Compound, Space group, System, Method, Remark, Magnetic moment [μB per atom], experimental value
CoIr2W, "I4/mmm, #139", moments alternating up-down-up-down, MS1, -, 0.00, -
GaFeU, "P-62m, #189", uniaxially strained by +2.4% along [0001], AM05, -, 0.15, -
Al2NiCo3, "Cm, #8", (100)-plane biaxial strain: +1.6%, optB88-vdW, -, 0.44, -
Al4Ni2CoIr, "Amm2, #38", -, OFR2, -, 0.09, -
Co5Ir, "P-62m, #189", -, vdW-DF-C09, -, 1.26, -
InVSbF6, "P3, #143", 120-degree spiral spin configuration, HSE, -, 0.00, -
TiRbBr3, "P6_3/mmc, #194", (11-20)-plane biaxial strain: -0.8%, OFR2, "doubtful: the k-mesh, or the interpolation on it, may be too coarse", 0.28, -
ZnIr2Mn, "P4/mmm, #123", -, vdW-DF-cx, not the ground state; doubtful, 0.18, -
Pt7Mn, "I4/mmm, #139", with the lattice vectors of TiPt7, v2-sregTM, -, 0.63, -
Fe4CuV5, "P4/mmm, #123", -, vdW-DF, -, 0.11, -
Pd6RhMn, "Fmmm, #69", -, GGA-PBEsol, -, 0.54, -
BaMn4InO7, F-43m, -, r²SCAN, -, 1.46, -
VKHFI2, "Pmmm, #47", -, TASK, -, 0.33, -
Al2Ir3Mn, "P-3m1, #164", 90-degree spiral spin configuration, LDA, -, 0.00, -
C12H36Cl12O6S6Tc3, P-1, at 3 GPa, LDA, -, 0.12, -
NiSr2TeO6, "Immm, #71", parallel (FM) spin order, r²SCAN, -, 0.20, -
Ni2MnFe, Pmmm, -, GGA-PBEsol, doubtful, 1.08, -
La2FeCoO6, R-3, "-2.25% uniaxial strain along [0001], other dimensions held", SCAN, -, 0.50, -
MnMgSe2, "P-4m2, #115", (001)-plane biaxial strain: +2%, GGA-PBEsol, -, 1.25, -
PuSi, Fm-3m, -, LDA, not the ground state, 2.31, PuSi (Pnma): saturation moment per atom 0.165 μB (saturation magnetisation)
NiLuF5, "C2/c, #15", -, GGA-PBEsol, -, 0.29, -
NiCuCs2Cl6, "P-3m1, #164", -, WC, -, 0.30, -
EuSe2, "Immm, #71", -, PBEsol+SOC, -, 1.99, "EuSe2 (tetragonal, I4/mcm): saturation moment per atom 2.333 μB (single crystal, in a saturating field, 2 K, isothermal magnetisation)"
CoIrLaO6, "P312, #149", at 2 gigapascals, BLYP, -, 0.29, -
FeIn4, Im-3m, -, GGA-PBEsol, -, 0.35, -
CoTiSr4O8, "Cmmm, #65", at 4 gigapascals, r²SCAN, -, 0.07, -
Al2Co8MoW, "P3m1, #156", -, HSE, -, 1.32, -
NiFe2Mn, "P4/mmm, #123", "+1.6% (001) biaxial strain, out-of-plane dimension fixed", HSE12s, -, 2.65, -
CoFeTi2, "P4/mmm, #123", with the lattice vectors of Ti2FeIr, LDA, -, 0.13, -
SiMnSe4, "C2/m, #12", "+1% (100) biaxial strain, out-of-plane dimension fixed", r2SCAN+rVV10, -, 0.49, -
Co5Si6, "Immm, #71", -, PBEsol+SOC, -, 0.19, -
TbOF, "Cmme, #67", -, r²SCAN, doubtful: the cell isn't fully relaxed, 0.00, -